How well do first-principles methods describe MgPr2Ni2 (P4/mbm)?

Lattice constant c. Measurements give 3.852 Å (X-ray diffraction). Calculations give 3.915 Å with GGA-PBE.

Lattice constant a. Measurements give 7.544 Å (X-ray diffraction). Calculations give 7.523 Å with GGA-PBE.